RhCuAl2 (space group P4/mmm); DFT (PBEsol); density 7.022 g/cm³; mean distance to the nearest neighbour 2.566 Å; lattice constant a 2.961 Å; lattice constant c 5.945 Å; mean distance from the Rh site to its 8 nearest neighbours 2.571 Å
ScInAl2N4 (space group #99); MS2; calculated band gap 0.9 eV
ceria (CeO2), +1.5% biaxial strain in the (001) plane, other dimensions held; WC; energy relative to the unstrained cell 7.956 meV/atom; mean in-plane stress, positive in tension 6.559 GPa
Nb2TiC3 (space group #164); DFT (PBEsol); elastic constant C33 534.9 GPa; elastic constant C44 233.3 GPa; Drude plasma energy (mean over directions) 6.171 eV; Drude plasma energy (in the basal plane) 6.099 eV; Drude plasma energy (along c) 6.310 eV; resistivity times mean free path, ρλ (mean over directions) 9.104 10⁻¹⁶ Ω m²
hcp Ag (space group #194), +2% uniaxial strain along [1-100]; DFT (PBEsol); calculated band gap 0.0 eV [measured: unstrained Ag (phase not stated): band gap = 0 eV (a metal, no gap)]
rhombohedral Sb, at 2 GPa; DFT (PBEsol); Drude plasma energy (in the basal plane) 3.305 eV; Drude plasma energy (along c) 2.084 eV; resistivity times mean free path, ρλ (mean over directions) 56.62 10⁻¹⁶ Ω m²; resistivity times mean free path, ρλ (in the basal plane) 47.58 10⁻¹⁶ Ω m²; resistivity times mean free path, ρλ (along c) 91.33 10⁻¹⁶ Ω m²
beta-ZrNCl, at 1.5 GPa; PBE+D3(BJ) (remark: without LO-TO splitting); highest zone-center phonon 607 cm-1 [measured: ZrNCl (R-3m) at ambient pressure: highest zone-centre phonon = 605 cm⁻¹ (Raman scattering)]
CdGeN2 (space group #166); PET-MAD-S 1.6+D3(BJ) (machine-learned potential); lowest optical phonon at the zone centre (negative if imaginary) 109.9 cm⁻¹
Hf2Si (space group #140); SevenNet-l3i5 (machine-learned potential); volume 19 Å³/atom
ScGaAlN3 (space group #156); PBEsol on HSE06 bands+SOC; electron mobility at 300 K (mean over directions) 222.1 cm²/(V s); electron mobility at 300 K (in the basal plane) 225.3 cm²/(V s); electron mobility at 300 K (along c) 215.8 cm²/(V s); hole mobility at 300 K (mean over directions) 100.2 cm²/(V s); hole mobility at 300 K (in the basal plane) 34.86 cm²/(V s); hole mobility at 300 K (along c) 230.8 cm²/(V s)
B2AsSb (space group P-4m2), at 8 GPa; DFT (r2SCAN); calculated smallest direct gap 0.953 eV
fcc Cu; DFT (PBEsol); volume 11 Å³/atom [measured: volume = 11.60 Å³/atom (diffraction)]
dolomite CaMgC2O6 (space group R-3); PET-OMAD-S (machine-learned potential); bulk modulus 93 GPa [measured: bulk modulus = 94.8 GPa (trigonal, 298 K, adiabatic, Hill average from measured single-crystal stiffnesses, ultrasonic pulse)]
α-GaN, +1.6% biaxial strain in the (11-20) plane; HSE06@PBE; calculated band gap 2.9 eV [measured: unstrained GaN (wurtzite, P63mc): band gap = 3.4 eV (optical)]
NaCl-type LaAs; DFT (PBE); density of states within about 0.2 eV of the Fermi level 0.083 states/eV per atom
bcc Ta; DFT (PBE); volume 18 Å³/atom [measured: volume = 18.06 Å³/atom (diffraction)]